{"compound": "Tm4Ir3Pt9", "space_group": "Pm-3m", "method": "BEEF-vdW", "formation energy [eV per atom]": -0.9}
{"compound": "Sr2HgTiV2O10", "space_group": "P-1", "method": "B3LYP", "theoretical band gap [eV]": 4.2}
{"compound": "Rb3As2Br9", "space_group": "P-3m1", "method": "r2SCAN+rVV10", "density [g/cm³]": 4.15, "energy above competing phases [meV/atom]": -39, "cohesive energy [eV/atom]": 2.75}
{"compound": "Ba2La8Al2Sb2O3", "space_group": "P4/mmm", "method": "r2SCAN+rVV10", "bulk modulus [GPa]": 60}
{"compound": "Ca10AgO2(PO4)6", "space_group": "P-3", "system": "(0001) surface, on: anion", "method": "r2SCAN", "adsorption energy of H on an anion [eV]": -1.90}
{"compound": "MgZn7Sc4Ti8Ta4O40", "space_group": "P2", "method": "r2SCAN", "net magnetic moment [μB per atom]": 0.0}
{"compound": "NaCr2O4", "space_group": "Fd-3m", "method": "r2SCAN", "largest atomic moment [μB]": 2.17, "magnetisation [T]": 0.76, "size of the spin polarisation at Fermi level [%]": 100, "lead of parallel spins over the best other order [meV per magnetic atom]": 19}
{"compound": "Cd4Si2O7F2", "space_group": "P2_1/c", "method": "HSE06", "formation energy [eV per atom]": -2.1}
{"compound": "LiZn6Al17Te32", "space_group": "P2", "method": "HSE06", "net magnetic moment [μB per atom]": 0.0}
{"compound": "orthorhombic SrPbO3", "space_group": "Pnma", "method": "HSE06", "theoretical least direct gap [eV]": 1.41, "theoretical band gap with spin-orbit coupling [eV]": 1.40, "density [g/cm³]": 7.82, "energy above competing phases [meV/atom]": -8, "expt.": "band gap = 1.76 eV (optical), density = 7.79 g/cm³ (orthorhombic distorted perovskite)"}
{"compound": "La2Th", "space_group": "R-3m", "system": "treated as non-magnetic", "method": "r2SCAN+rVV10", "density [g/cm³]": 8.15, "cohesive energy [eV/atom]": 4.93, "states at Fermi level [per eV per atom]": 1.127}
{"compound": "Cs3SbS4(110) slab", "space_group": "Pnma", "method": "r2SCAN+rVV10", "surface energy [J/m²]": 0.3}
{"compound": "BaSrSc6Ta2Os6Sb2", "space_group": "P4mm", "method": "r2SCAN", "volume [Å³ per atom]": 22}
{"compound": "RbInAs", "space_group": "P2_1/c", "method": "r2SCAN+rVV10", "elongation of the equilibrium shape": 1.43, "flatness of the equilibrium shape": 1.54, "share of the equilibrium shape on its main form of face [%]": 43, "mean surface energy of the equilibrium shape [J/m²]": 0.30, "formation energy of a 5 nm particle [eV per atom]": -0.398, "sphericity of the equilibrium shape": 0.83}
{"compound": "NaHfBO4", "space_group": "Pnma", "method": "HSE06", "theoretical band gap [eV]": 5.8}
{"compound": "Pb2ZnSi2O7", "space_group": "P-42_1m", "method": "r2SCAN", "net magnetic moment [μB per atom]": 0.0}
{"compound": "SnSbTe3", "space_group": "R3m", "method": "r2SCAN", "formation energy [eV per atom]": -0.2}
{"compound": "TaNiAs2", "space_group": "Pnma", "method": "r2SCAN", "bulk modulus [GPa]": 149}
{"compound": "BaPtGe", "space_group": "P-6m2", "method": "r2SCAN", "volume [Å³ per atom]": 27, "expt.": "BaPtGe (P213): volume = 25.59 Å³/atom (diffraction)"}
{"compound": "Hf8Si8PS7", "space_group": "P4mm", "method": "r2SCAN", "volume [Å³ per atom]": 17}
{"compound": "La2Hf2O7 pyrochlore", "method": "HSE06", "theoretical least direct gap [eV]": 5.96, "theoretical band gap with spin-orbit coupling [eV]": 5.87, "density [g/cm³]": 7.95, "energy above competing phases [meV/atom]": -66, "expt.": "density = 7.84 g/cm³ (pyrochlore); La2Hf2O7 (pyrochlore, Fd-3m): optical gap = 5.55 eV (film, indirect, annealed at 950 C, transmittance Tauc plot)"}
{"compound": "Zr3WRe5", "space_group": "R-3", "method": "r2SCAN", "shear modulus [GPa]": 69, "Young's modulus [GPa]": 190}
{"compound": "CuAlSi2P4", "space_group": "I-4", "system": "(102) surface", "method": "r2SCAN+rVV10", "remark": "may be polar", "surface energy [J/m²]": 1.2}
{"compound": "LiHoO2", "space_group": "P2_1/c", "method": "r2SCAN", "remark": "4f moments left out", "net magnetic moment [μB per atom]": 0.0}
{"compound": "Zn3IO6", "space_group": "R3", "method": "HSE06", "theoretical band gap [eV]": 2.6}
{"compound": "Mg5Ni2ZnSb2Te4(0001) slab", "space_group": "R3m", "method": "r2SCAN", "remark": "on the first side of (0001), next to Ni", "transition-state energy for splitting H2 in r2SCAN [eV]": -0.56}
{"compound": "SiO2", "space_group": "R-3m", "method": "r2SCAN", "formation energy [eV per atom]": -3.0, "expt.": "SiO2 (trigonal, P3121): formation enthalpy = -910.86 kJ/mol (298 K)"}
{"compound": "CsLuO2", "space_group": "P6_3/mmc", "method": "r2SCAN", "density [g/cm³]": 8.00, "energy above competing phases [meV/atom]": 5, "cohesive energy [eV/atom]": 5.54, "expt.": "CsLuO2 (phase not stated): density = 7.8 g/cm³"}
{"compound": "Sr4SnN4", "space_group": "P-1", "method": "r2SCAN", "shear modulus [GPa]": 34, "Young's modulus [GPa]": 88}
{"compound": "Lu5Co4Ge10(110) slab", "space_group": "P4/mbm", "system": "treated as non-magnetic", "method": "r2SCAN", "surface energy [J/m²]": 1.4}
{"compound": "Ca6Nb21C26", "space_group": "Fm-3m", "method": "r2SCAN", "shear modulus [GPa]": 171, "Young's modulus [GPa]": 414}
{"compound": "Cu24As7PoS31Cl", "space_group": "Cm", "method": "r2SCANh", "volume [Å³ per atom]": 18}